Calculated properties

compound & symmetry & system & method & remark & average volume per atom [Å³/atom] & expt. \\
\hline
NaCl-type SnSb & - & biaxial ε$_∥$ = +2.4%, (001) plane & SevenNet-l3i5 (machine-learned potential) & - & 30.9 & unstrained SnSb (Fm-3m): volume 28.79 Å³/atom (diffraction) \\
wurtzite SiGe & P63mc & +2% biaxial strain in the (0001) plane & LDA & - & 21.8 & - \\
Heusler MnCo$_2$Si & - & - & PBEsol & - & 10.7 & volume 11.09 Å³/atom (diffraction) \\
AlSc$_4$N$_5$ & R-3m, No. 166 & biaxial ε$_∥$ = -1%, (0001) plane & PET-OMat-S (machine-learned potential) & - & 10.7 & - \\
4H-ZnS & P6$_3$mc, No. 186 & relaxed from P63mc polymorph 2 & PBEsol & - & 19.2 & volume 19.81 Å³/atom (4-layer polytype, diffraction) \\
Sn2GeSi7 & Imm2 & - & PET-OMat-S (machine-learned potential) & - & 23.4 & - \\
AuCdSn8 & C222 & - & PET-OMat-S (machine-learned potential) & - & 27.3 & - \\
Zn2SSe & P3m1 & at 1.5 GPa & PBEsol & - & 20.4 & - \\
LaIr$_3$ & R-3m, No. 166 & at 16 gigapascals & PBEsol & - & 17.0 & - \\
RuCo & C2/m, No. 12 & - & PBE & - & 12.3 & - \\
trigonal BaSi2 & P-3m1 & -1.5% biaxial strain in the (0001) plane & PBE & - & 25.0 & unstrained BaSi2 (P-3m1): volume 25.20 Å³/atom (diffraction) \\
MgCd$_2$O$_3$ & P-3m1, No. 164 & biaxial ε$_∥$ = +2%, (0001) plane & PBE & - & 12.6 & - \\
Sn2SiGeO8 & Pmmm & -0.5% uniaxial strain along [100] & PET-MAD-S 1.6+D3(BJ) (machine-learned potential) & - & 10.3 & - \\
Ge3Sn & R3m & +1.5% uniaxial strain along [11-20] & SevenNet-l3i5 (machine-learned potential) & - & 26.5 & - \\
Hg3Te2S & I4/mmm & at 3 GPa & r²SCAN+rVV10 & - & 24.5 & - \\
HfFe$_2$ & Fd-3m, No. 227 & - & PBEsol & - & 13.7 & - \\
GaAlAsSb & P3m1, No. 156 & - & PET-OMAD-S (machine-learned potential) & - & 25.6 & - \\
Ta$_3$Nb$_3$CN$_5$ & P4mm, No. 99 & - & PET-OMat-S (machine-learned potential) & - & 11.0 & - \\
InGa$_3$S$_4$ & P3m1, No. 156 & - & PBE+D3(BJ) & - & 22.5 & - \\
Pb$_2$ZrSnO$_6$ & Amm2, No. 38 & biaxial ε$_∥$ = -1%, (001) plane & MACE-MPA-0 (machine-learned potential) & - & 14.6 & - \\
HfZr3Se8 & Cmmm & - & SevenNet-l3i5 (machine-learned potential) & doubtful: it relaxed to a cell whose proportions differ from the given one's by over 8% & 23.6 & - \\
CuCl$_2$ & P4/mmm, No. 123 & - & PBE+D4 & - & 25.0 & CuCl2 (C2/m): volume 21.92 Å³/atom (diffraction) \\
GeSiC2 & P-6m2 & - & MACE-MPA-0+D3(BJ) (machine-learned potential) & - & 13.7 & - \\
ZrGeSiO$_6$ & P2, No. 3 & - & PET-MAD-S 1.6 (machine-learned potential) & - & 18.1 & - \\
Ca2TiVO6 & P4/mmm & - & PET-OMat-S (machine-learned potential) & - & 11.6 & - \\
MgZn$_2$HgSe$_4$ & Pmm2, No. 25 & biaxial ε$_∥$ = -0.5%, (001) plane & PBE & - & 26.0 & - \\
Au$_2$Ga$_2$Se$_3$Te & P3m1, No. 156 & - & PBE+D3(BJ) & - & 24.5 & - \\
MgSc2SnO6 & Imm2 & - & r2SCAN & - & 12.0 & - \\
Bi$_2$TiWO$_8$ & C2, No. 5 & - & PET-MAD-S 1.6 (machine-learned potential) & - & 12.8 & - \\
RuCo3Si8 & R-3m & at 4 GPa & PET-MAD-S 1.6 (machine-learned potential) & - & 12.8 & - \\
Ti$_4$W$_2$AlSn & R-3m, No. 166 & - & SevenNet-l3i5 (machine-learned potential) & - & 16.7 & - \\
La$_3$NbO$_7$ & Cmcm, No. 63 & -4.5% uniaxial strain parallel to [100] & PBE & - & 15.0 & unstrained La3NbO7 (Cmcm): volume 15.01 Å³/atom (diffraction) \\